Computed values

crystal & symmetry & case & method & remark & result & experiment \\
\hline
sulvanite-type Cu$_3$VTe$_4$ & - & Zn dopant on a Cu site (Zn$_{\mathrm{Cu}}$), substitution level 1/12 & DFT-PBEsol & - & net spin magnetization integrated over the cell 1 μ_B; highest spin moment of any atom 0.616 μ_B & - \\
Tl2CdGeSe4 & I-42m & neutral Ge-on-Se antisite, 32-atom cell & hybrid DFT (HSE06) & doubtful & theoretical width of the largest electronic gap close to E$_F$ 0.424 eV & undoped Tl2CdGeSe4 (I-42m): band gap 1.52 eV (polycrystal, 300 K, optical absorption) \\
Hf4Ti3CN6 & R3m & S substituting for N (site 2 of 6), 16.7% S & DFT (r2SCAN) & - & cell parameter a 3.192 Å; cell parameter along the c axis 55.55 Å; mean distance between the dopant and its 6 nearest neighbours 2.592 Å; relative variation of the volume per atom 7.289 % & - \\
ZrRhCuIn(110) & F$\bar{4}$3m & 11.3 Å thick film & DFT (r2SCAN) & - & DOS within ~0.2 eV of E$_F$ 0.619 states/eV per atom & - \\
Co$_7$Cu & Fm$\bar{3}$m & Au dopant on a Cu site (Au$_{\mathrm{Cu}}$), substitution level 1/4 & DFT-PBEsol & - & DOS within ~0.4 eV of E$_F$ 1.150 states/eV per atom; DOS spin polarization near E$_F$ -66.83 %; net spin magnetization integrated over the cell 45.36 μ_B; highest spin moment of any atom 1.667 μ_B & - \\
InGaNAs(110) & Pmc2$_1$ & 13.2 Å thick film & DFT (r2SCAN) & - & average nearest-neighbor distance 2.109 Å; slab thickness between the outermost nuclei 12.04 Å; minimum atomic pair distance r$_{min}$ 1.822 Å & - \\
Zn$_2$SnSe$_4$ & I$\bar{4}$ & In dopant on a Sn site (In$_{\mathrm{Sn}}$), substitution level 1/5 & hybrid DFT (HSE06) & - & theoretical width of the largest electronic gap close to E$_F$ 1.731 eV; theoretical HOMO-LUMO gap 0.000 eV & - \\
PbClI & P3m1 & freestanding sheet, 4-layer & HSE12 & doubtful & CBM depth below vacuum 3.50 eV & - \\